Crystal, Space group, Case, Theory, Remark, Calculated E_g [eV], lab value
CoS, F-43m, -, hybrid DFT (HSE06), -, 2.75, -
Li₂CoInO₄, "C2/m, #12", -, hybrid DFT (HSE06), -, 4.49, -
CuCoP₂S₆, "P-31c, #163", -, r2SCAN+rVV10, -, 0.59, -
TlSnS2, Fd-3m, -, DFT (r2SCAN), -, 0.00, -
FrCs₂Cd₃As₃, "P-62m, #189", -, HSEsol, -, 0.38, -
FePt2Al3, P-3m1, -, DFT (r2SCAN), -, 0.00, -
NaBr₂, "C2/m, #12", -, hybrid DFT (HSE06), -, 3.15, -
Hg₃O₂Cl₂, "I2₁3, #199", -, hybrid DFT (HSE06), -, 2.33, -
Cs2CrO4, Cmc21, -, DFT (r2SCAN), -, 3.42, -
LiBe₂AlO₄, "I-4, #82", -, hybrid DFT (HSE06), -, 7.77, -
Sr₂Mg₂ON₂, "R-3m, #166", -, hybrid DFT (HSE06), -, 3.18, -
La₂NH₃, "P-3m1, #164", -, HSEsol, -, 0.94, -
YNi₂Br₆, "P-31m, #162", -, r2SCAN+rVV10, -, 0.00, -
TiNbO4, Cmmm, -, DFT (r2SCAN), -, 0.00, -
AuUTe, "Pnma, #62", -, DFT (r2SCAN), -, 0.00, -
Rb₂AgAsS₄, "P-1, #2", -, hybrid DFT (HSE06), -, 2.67, -
Mn₂F₅, "P2₁, #4", -, r2SCAN+U+rVV10, -, 1.03, -
K₂Au₃, "P3₁21, #152", -, DFT (r2SCAN), -, 0.00, -
Cs₂WO₃Te, "C2/m, #12", -, DFT-PBEsol, -, 2.55, -
BiB₂AsO₆, "P2₁, #4", -, DD-RSH-CAM with spin-orbit coupling, -, 7.85, -
AuScP₂Se₆, "P-31c, #163", start: r²SCAN, GW (G0W0 from r2SCAN), -, 2.11, -
BaCu2S2, I4/mmm, -, HSEsol, -, 1.31, "BaCu2S2 (α, Pnma): band gap = 2.3 eV"
TbPd₂Ge, "Pnma, #62", -, DFT-PBE, 4f levels left out, 0.00, -
Mn₂CoGa, "F-43m, #216", -, DFT (r2SCAN), -, 0.00, "band gap = 0 eV (metallic, no gap)"
WNiB2, Pnma, -, DFT (r2SCAN), -, 0.00, -
FeN₂, "Pnnm, #58", -, DFT (r2SCAN), -, 0.00, -
RbPrTe₄, "P4/nbm, #125", -, hybrid DFT (HSE06), 4f levels left out, 0.83, -
LiTlS₂, "I-42d, #122", -, an optimally tuned hybrid with spin-orbit coupling, -, 2.60, -
PdSe₆Cl₂, "P2₁/c, #14", -, DD-r2SCANH with spin-orbit coupling, -, 2.06, -
Ba₂MnSi₂O₇, "P-42₁m, #113", -, DFT (r2SCAN), -, 2.78, -
Ca₃As₄, "Fdd2, #43", -, DD-r2SCANH with spin-orbit coupling, -, 1.07, -
RbTlSe2, I-4m2, -, hybrid DFT (HSE06), -, 1.10, -